First-principles data

| Compound | Symmetry | System | Method | Average volume per atom [Å3/atom] | experiment |
|---|---|---|---|---|---|
| AgTi$_{3}$ | No. 223 | -1% biaxial strain in the (001) plane | EAM (force field) | 18 | unstrained AgTi3 (P4/mmm): volume = 17.31 Å³/atom (diffraction) |
| Zn$_{3}$Cu$_{2}$IrZr$_{3}$ | No. 189 | - | HSE06 | 16 | - |